Calculations on KC2N3 in P-62m, No. 189 with r2SCAN meta-GGA yield an average volume per atom of 13.4 Å3/atom. When KC2N3 (P21/c) is measured, the volume is 15.18 Å³/atom (diffraction).
Calculations on SrZrF6 (strontium zirconium fluoride) in Fm-3m, No. 225 with r2SCAN meta-GGA yield an average volume per atom of 21.8 Å3/atom.
Calculations on NiPdGe2 in Pmn21 with r2SCAN meta-GGA yield a density ρ of 8.71 g cm⁻³, a decomposition energy ΔEd (compound minus competing phases) of 45 meV atom⁻¹, an E_coh per atom of 4.42 eV atom⁻¹ and an electronic density of states at the Fermi level N(EF) of 0.28 per eV per atom.
With HSE06 hybrid DFT, we obtain for Ag2Pb3Se4 in R-3m a calculated minimum direct energy gap of 0.65 eV and a bandgap calculated with spin–orbit coupling (SOC) of 0.18 eV.
With r2SCAN meta-GGA, we obtain for Ba5SrO2(CO4)2 in P2/c a calculated band-gap energy of 4.40 eV.
Calculations on FeCrO4(OH) in C2/c, No. 15 with r2SCAN+U yield a calculated band-gap energy of 2.21 eV.
Calculations on NaInTe2 in I4/mcm with DFT (PBE) yield an average volume per atom of 32.2 Å3/atom. Experiment gives it a volume of 31.53 Å³/atom (diffraction).
Calculations on RbSiF5 in R32, No. 155 with HSE06 hybrid DFT yield a calculated minimum direct energy gap of 8.89 eV.
With r2SCAN+rVV10, we obtain for CaAl2Si2-type BaMg2As2 in P-3m1, No. 164 an average volume per atom of 26.7 Å3/atom.
Calculations on tetragonal GeAs with r2SCAN+D4 yield a formation energy from the elements of 0.07 eV atom⁻¹.
Calculations on NaHSe in P21/m, No. 11 with HSE06 hybrid DFT yield a calculated band-gap energy of 3.57 eV.
Calculations on the Cs-Pt-Au compound Cs5PtAu3 in Cmcm, No. 63 with r2SCAN meta-GGA yield a density ρ of 6.33 g cm⁻³, a decomposition energy ΔEd (compound minus competing phases) of 75 meV atom⁻¹ and an E_coh per atom of 2.38 eV atom⁻¹.
Calculations on PbO (lead oxide) in Pnma, No. 62 with r2SCAN+rVV10 yield a density ρ of 9.87 g cm⁻³, a decomposition energy ΔEd (compound minus competing phases) of 35 meV atom⁻¹ and an E_coh per atom of 4.21 eV atom⁻¹. In experiments on PbO (phase not stated), the density is 9.53 g/cm³ and the cohesive energy is 661.5 kJ/mol (standard enthalpy of atomisation at 298 K).
Calculations on the Y-Co compound YCo in Pm-3m, No. 221 with r2SCAN meta-GGA yield a bulk modulus K of 73 GPa.
Calculations on BeNiF5 (beryllium nickel fluoride) in P1, No. 1 with r2SCAN+U yield an average volume per atom of 11.0 Å3/atom.
Calculations on double perovskite Sr2AlTaO6 in Fm-3m with r2SCAN meta-GGA yield a density ρ of 6.74 g cm⁻³, a decomposition energy ΔEd (compound minus competing phases) of -60 meV atom⁻¹ and an E_coh per atom of 6.59 eV atom⁻¹.
Calculations on SrNiAs (strontium nickel arsenide) in P-6m2, No. 187 with r2SCAN meta-GGA yield an average volume per atom of 21.5 Å3/atom.
Calculations on FeBeB (iron beryllium boride) in Cmcm, No. 63 with r2SCAN meta-GGA yield a formation energy from the elements of -0.21 eV atom⁻¹.
With r2SCAN+D4, we obtain for As2Te10Cl4 in P1, No. 1 a formation energy from the elements of -0.25 eV atom⁻¹.
Calculations on the Ti-Mn-Co-Sn compound TiMnCoSn in R-3m, No. 166 with DFT (PBEsol) yield a formation energy from the elements of -0.29 eV atom⁻¹.
With evGW0 from PBE, we obtain for wurtzite-derived Mg2PN3 an Eg^dir (evGW₀) of 6.55 eV.
With r2SCAN meta-GGA, we obtain for VCoPt in Imm2 a shear elastic modulus of 91.9 GPa and a modulus of elasticity in tension of 241 GPa.
With r2SCAN meta-GGA, we obtain for U3TiBi3Sb2 in P63/mcm a formation energy from the elements of -0.50 eV atom⁻¹.
Calculations on Ba2HfTcO6 (barium hafnium technetium oxide) in P4/mmm, No. 123 with r2SCAN meta-GGA yield an average volume per atom of 13.9 Å3/atom.